DFT results

* Pt14CoV (P4/mmm): r2SCAN energy of formation -0.18 eV per atom
* Al4Ti2Zr3 (C2/m): r2SCAN energy of formation -0.38 eV per atom
* CrCaC (P4/nmm): r²SCAN+rVV10 energy of formation -0.04 eV per atom
* PuY2CaN4 (P2/m): r2SCAN energy of formation -1.67 eV per atom
* InCu2Yb2 (P4/mbm): r2SCAN energy of formation -0.36 eV per atom
* C10H14AuF3N5O2P (P-1): r²SCAN+rVV10 energy of formation -0.42 eV per atom
* TbGa3 (Pm-3m): r2SCAN energy of formation -0.56 eV per atom
* Cu8GeSe6 (Cc): r2SCAN energy of formation -0.16 eV per atom [lab value: Cu8GeSe6 (P63cm): formation enthalpy = -321.4 kJ/mol, or -0.2221 eV/atom (EMF with Cu4RbCl3I2 solid electrolyte)]
* Au2AgBa8 (C2/m): r2SCAN energy of formation -0.30 eV per atom
* C22H12N2 (P21/c): r²SCAN+rVV10 energy of formation 0.16 eV per atom
* Hf3Gd4O12 (P-1): r2SCAN energy of formation -3.78 eV per atom
* Y2BiRuO8 (Cmmm): r2SCAN energy of formation -2.16 eV per atom
* Pt3I8 (P41212): r²SCAN+rVV10 energy of formation -0.18 eV per atom
* Zn7Ni5Sr (Imm2): r2SCAN energy of formation -0.20 eV per atom
* In4Mg3Ca (P4/mmm): r2SCAN energy of formation -0.25 eV per atom
* RhEr2Si3 (P63/mmc): r2SCAN energy of formation -1.00 eV per atom
* Pt2SrO4 (I41/a): r2SCAN energy of formation -1.41 eV per atom
* PtRhMn2 (P4/mmm): r2SCAN energy of formation -0.60 eV per atom
* ordered Zr0.25Ti0.75Sb0.5As0.5 (P3m1): r2SCAN energy of formation -0.92 eV per atom
* ReH6Cl12 (P-1): r²SCAN+rVV10 energy of formation -0.68 eV per atom
* D0a Ni3Nb: r2SCAN energy of formation -0.28 eV per atom [lab value: formation enthalpy = -127.2 kJ/mol (powder, calorimetry)]
* Ni3Ge2 (Pmma): r2SCAN energy of formation -0.26 eV per atom
* ReCs2Br6 (Fm-3m): r²SCAN+rVV10 energy of formation -1.28 eV per atom
* Sr4OI6 (P63mc): r²SCAN+rVV10 energy of formation -2.19 eV per atom
* RuY2Si2 (C2/m): r2SCAN energy of formation -0.92 eV per atom
* Au2AgPd3 (Cmmm): r2SCAN energy of formation -0.09 eV per atom
* AuAg2Sr6 (P21/c): r2SCAN energy of formation -0.31 eV per atom
* AuRhFe4 (F-43m): r2SCAN energy of formation 0.03 eV per atom
* C8H18Cl2N2O2Zn (P-1): r²SCAN+rVV10 energy of formation -0.37 eV per atom
* Np3YRb4O12 (Im-3m): r2SCAN energy of formation -2.97 eV per atom
* Mo2BaF8 (Immm): r²SCAN+U energy of formation -3.15 eV per atom
* In3Ag8Ba3 (C2/m): r2SCAN energy of formation -0.28 eV per atom